HSEsol gives CaMg2Se3 (Immm) (on the lattice of CaMg2S3) a calculated band gap of 3.11 eV.

BEEF-vdW gives AlCuCo (I4mm, tetragonal) (-1.2% uniaxial deformation along [110]) a calculated band gap of 0.00 eV.

AM05 predicts that Sn2AgAu2 (P-3m1, trigonal) has a calculated band gap of 0.00 eV.

DFT-HSE06 gives C (Fd-3m) (+2.4% biaxial strain in the (110) plane) a calculated band gap of 5.07 eV. Measurements on unstrained C (diamond, Fd-3m) find a band gap of 5.5 eV (bulk).

DFT-PBEsol gives InGa4P5 (R3m) a calculated band gap of 1.10 eV.

r²SCAN+SOC predicts that galena (PbS) has a calculated band gap of 0.17 eV. Experimentally, it has a band gap of 0.42 eV (300 K).

AM05 gives TeO2 (Fdd2, orthorhombic) a calculated band gap of 3.11 eV. As measured, TeO2 (P41212) has a band gap of 3.58 eV (powder, 295 K, diffuse reflectance).

DFT-r2SCAN predicts that ordered Zn0.5Hg0.5S (Pmn2_1, orthorhombic) (+0.75% equibiaxial strain in (001)) has a calculated band gap of 0.93 eV.

PBEsol+SOC predicts that In2YS3 (P-3m1, trigonal) (in the unit cell of YSc2S3) has a calculated band gap of 0.00 eV.

AM05 predicts that β-TiAl2O5 (+1.5% equibiaxial strain in (100)) has a calculated band gap of 3.04 eV.

DFT-HSE06 predicts that rhombohedral NbKO3 (R3m, rhombohedral) ([11-20]–[1-100] shear strain: +3%) has a calculated band gap of 3.70 eV.

HISS gives GeSi5C6 (Pmm2, orthorhombic) a calculated band gap of 2.63 eV.

GAM gives Sn2Ge3Se6 (C2, monoclinic) a calculated band gap of 0.24 eV.

r²SCAN+rVV10 predicts that Al4PAsSb2 (R3m) (+3.6% shear strain between [1-100] and [11-20]) has a calculated band gap of 0.55 eV.

DFT-PBEsol predicts that Zn2AgAu2Ba (C2/m, monoclinic) has a calculated band gap of 0.00 eV.

DD-PBE0 predicts that α-GaCuO2 has a calculated band gap of 2.54 eV. When it is measured, the band gap is 2.55 eV (powder, optical absorption).